{"formula": "(110)-oriented Cu₃NiSc₄ surface", "sg": "#123", "case": "d_slab = 9.0 Å", "xc": "HSE06", "N(E) within ~0.2 eV of EF [states/eV per atom]": 0.623}
{"formula": "Tl₂NaKO₂", "sg": "#8", "xc": "SevenNet-l3i5 (machine-learned potential)", "atomic volume [Å^3/atom]": 23.4}
{"formula": "MoW₂Ta", "sg": "#47", "case": "V_W× (next to 4 Ta and 4 W), 32-atom cell, chemical potentials of the pure elements", "xc": "r²SCAN", "formation energy E_f [eV]": 4.01}
{"formula": "TiPo", "sg": "#194", "case": "Zr_Ti, 1 of 18 replaced", "xc": "PBEsol", "a-axis length [Å]": 3.736, "c [Å]": 7.534, "mean dopant-site bond length (CN = 6) [Å]": 2.983, "relative change in volume per atom [%]": 0.948}
{"formula": "Cd₂OSe", "sg": "#122", "case": "Ag_Cd, 1 of 16 replaced", "xc": "HSE06", "remark": "doubtful: the step to a band edge, which was taken from another method's bands, may not hold here", "calculated largest spacing between adjacent energy levels near the Fermi level [eV]": 0.755, "calculated HOMO-LUMO gap [eV]": 0.755}
{"formula": "cerium(IV) silicate (CeSiO₄)", "sg": "#141", "measured": "a = 6.96, c = 6.213 Å (zircon, powder, 300 K, high-pressure synchrotron XRD)", "xc": "HSE06", "a-axis length [Å]": 6.961, "c [Å]": 6.194, "volumetric mass density [g cm⁻³]": 5.139, "mean distance to the closest neighbouring atom [Å]": 1.741, "shortest interatomic distance d_min [Å]": 1.632}
{"formula": "OsK₂O₂F₄", "sg": "#12", "xc": "LDA", "calculated bandgap energy [eV]": 1.24}
{"formula": "SrSbAsO₆", "sg": "#149", "xc": "PBEsol+D3(BJ)", "remark": "doubtful: it includes the strain energy of another functional's geometry", "formation energy per atom [eV atom⁻¹]": -1.99}
{"formula": "(100)-oriented Au₂RhSc surface", "sg": "#139", "case": "d_slab = 9.7 Å", "xc": "HSE12", "remark": "doubtful: it includes the strain energy of another functional's geometry", "surface energy σ [J m-2]": 1.76}
{"formula": "Pt5Ni4", "sg": "C2/m", "case": "(100) surface, 8.0 Å film", "xc": "vdW-DF", "net spin moment [μB/atom]": 0.54}
{"formula": "(100)-oriented WFr₂OCl₅ surface", "sg": "#107", "case": "d_slab = 3.6 Å", "xc": "r²SCAN+rVV10", "electron work function [eV]": 4.22}
{"formula": "InAu₄Sb₃", "sg": "#8", "xc": "PBEsol", "volumetric mass density [g cm⁻³]": 12.17, "mean distance to the closest neighbouring atom [Å]": 2.790, "a-axis length [Å]": 8.305, "unit-cell edge length b [Å]": 7.752, "c [Å]": 5.989, "lattice parameter β (conventional cell) [degrees]": 116.2}
{"formula": "C40 VSi2", "sg": "P6222", "case": "(11-20) surface, 5.3 Å film", "measured": "bulk VSi2 (P6222): band gap 0 eV (a metal, no gap)", "xc": "HSE06", "calculated bandgap energy [eV]": 0.00}
{"formula": "Sn₄MoNb", "sg": "#140", "xc": "r²SCAN", "N(E) within ~0.4 eV of EF [states/eV per atom]": 0.564}
{"formula": "Sn₂NbS₄Se₂", "sg": "#12", "case": "sheet, 1L nanosheet", "xc": "optB88-vdW", "remark": "doubtful: it includes the strain energy of another functional's geometry", "formation energy per atom [eV atom⁻¹]": -0.46}
{"formula": "Sn2GeSi3N8", "sg": "C2/m", "xc": "HSE06", "calculated largest spacing between adjacent energy levels near the Fermi level [eV]": 2.310, "calculated HOMO-LUMO gap [eV]": 2.310}